DFT results

Q: What does rSCAN give for Pt5NiSb (P4/mmm) (remark: doubtful: it includes the strain energy of another functional's geometry)?
A: The E_form is -0.2 eV atom⁻¹.

Q: What does PET-OMAD-S (machine-learned potential) give for MgGeAs2 (I-42d) (at 0.5 GPa)?
A: The B_0 is 57 GPa.

Task: estimate the PET-OMAD-S (machine-learned potential) result for Pd2AuTe6 (P-31m) ((0001) biaxial strain, ε = -1.2%).
Answer: energy difference ΔE with respect to the unstrained lattice 2.211 meV/atom and mean in-plane stress (negative in compression) -1.210 GPa

Q: What does SevenNet-0 (machine-learned potential) give for Ti2Ni4ZnAl (P-3m1)?
A: The atomic volume is 13 Å³ per atom.

Task: estimate the HSEsol result for SrCF (C2/m).
Answer: atomic volume 17 Å³ per atom

Task: estimate the SCAN result for HfTiNi2Si2 (Amm2) ((001) biaxial strain, ε = +3%) (remark: doubtful: the average over energy may be far from the value at the Fermi level itself, and can even change the other way).
Answer: electronic DOS in a window of about ±0.2 eV centered on the Fermi energy 0.587 states/eV per atom

Task: estimate the r²SCAN+rVV10 result for AgNCO (Cmcm).
Answer: VRH shear modulus G 6.12 GPa, VRH-averaged elastic modulus E 17.13 GPa and VRH Poisson's ratio 0.400

Q: What does PET-OMat-S (machine-learned potential) give for CoAlSn (Pnma)?
A: The E_form is -0.2 eV atom⁻¹.

Q: What does PBEsol give for SrB2PbO6 (R-3)?
A: The electron effective mass is 0.81 m_e.

Q: What does TASK give for ScTlTe3 (Cmc21)?
A: The calculated energy gap is 0.2 eV.

Q: What does r2SCAN give for K2SnF6 (P-31m)?
A: The atomic volume is 18 Å³ per atom.

Task: estimate the HSE06 result for Eu3Mg4Y (P4/mmm).
Answer: electronic DOS in a window of about ±0.2 eV centered on the Fermi energy 0.725 states/eV per atom, spin polarization around the Fermi energy 16.22 %, VRH shear modulus G 15.50 GPa, VRH-averaged elastic modulus E 38.29 GPa, elastic stiffness c11 33.36 GPa and elastic stiffness c12 19.76 GPa

Q: What does PET-OMAD-S (machine-learned potential) give for Hf2Ta7C6 (P1)?
A: The VRH shear modulus G is 127.1 GPa, the VRH-averaged elastic modulus E is 322.5 GPa, the VRH Poisson's ratio is 0.269, the longitudinal wave speed c_L in a polycrystal is 5.253 km s⁻¹, the S-wave velocity of the polycrystalline material is 2.953 km s⁻¹ and the Debye temperature from elastic constants is 417.3 K.

Q: What does B1WC give for Se3S (C2) (C2 ordered phase, 50% dissimilar pairs) (remark: doubtful: it includes the strain energy of another functional's geometry)?
A: The energy relative to the P1 ordering is -6.995 meV/atom.

Task: estimate the PET-OMat-S (machine-learned potential) result for Mn4VFeSi2N2 (I422).
Answer: lowest optical-branch frequency at the BZ center (negative for an imaginary mode) 120.5 1/cm

Q: What does r2SCAN give for AuCu5Sn6 (P-3m1)?
A: The E_form is 0.0 eV atom⁻¹.

Q: What does LDA give for Sn3HgSTe3 (R3m)?
A: The electronic DOS in a window of about ±0.2 eV centered on the Fermi energy is 0.161 states/eV per atom.

Q: What does SOGGA give for HfTi5Sn2O (Cm) (on the lattice of Ti5CrSn2O)?
A: The electronic DOS in a window of about ±0.2 eV centered on the Fermi energy is 0.815 states/eV per atom.

Q: What does HSE06 give for NaLiTiTeO6 (R3)?
A: The atomic volume is 12 Å³ per atom.

Q: What does PBEsol give for Ba6AlSbP (P-6)?
A: The atomic volume is 38 Å³ per atom.

Q: What does r2SCAN give for BaTiPb2O6 (P4mm)?
A: The atomic volume is 15 Å³ per atom.

Task: estimate the r2SCAN result for Co4Ni3Ag (P2/m).
Answer: magnetization M 1.2 μ_B/atom

Q: What does rev-vdW-DF2 give for Ni2Se3 (Cmcm) (keeping the Pd2Se3 lattice)?
A: The strong-absorption onset (α = 10 μm⁻¹) is 0.763 eV, the R(589 nm) is 47.77 %, the n(589 nm) is 3.163, the Im(ñ) at 589 nm is 2.625, the n(193 nm) is 1.546 and the Im(ñ) at 193 nm is 1.159.

Task: estimate the r²SCAN+SOC result for SrAgSn (P-62m).
Answer: atomic volume 27 Å³ per atom

Q: What does rigid-ion Morse (force field) give for tetragonal SrSnO3 (ε_[110] = -3.6%, uniaxial)?
A: The energy difference ΔE with respect to the unstrained lattice is 13.54 meV/atom and the uniaxial normal stress (compression negative) is -9.336 GPa.

Q: What does PBEsol give for Pd5Ni4 (C2/m)?
A: The atomic volume is 13 Å³ per atom.

Task: estimate the PBEsol result for RbBe4As3 (P4/mmm) (on the lattice of CsBe4As3).
Answer: B_0 40 GPa

Q: What does r2SCAN give for TaIn2O4 (Imma)?
A: The calculated energy gap is 0.0 eV.

Q: What does vdW-DF3-opt1 give for α-WO3 (P4/ncc)?
A: The harmonic average of the effective mass of holes over crystal directions is 1.810 m_e.

Q: What does PET-OMAD-S (machine-learned potential) give for Ba2Zn2Ge (C2/c) (remark: doubtful: it relaxed to a cell whose proportions differ from the given one's by over 8%)?
A: The lowest optical-branch frequency at the BZ center (negative for an imaginary mode) is 28.22 1/cm.

Task: estimate the EV93 result for CdTiO3 (Pnma) (ε_[001] = -1.6%, uniaxial).
Answer: calculated minimum direct band gap 2.372 eV
In the lab, unstrained CdTiO3 (Pnma) shows a band gap of 2.8 eV (powder, diffuse reflectance).

Q: What does r2SCAN give for Mn3P (I-4) (remark: doubtful)?
A: The atomic volume is 13 Å³ per atom.
When it is measured, the volume is 12.13 Å³/atom (diffraction).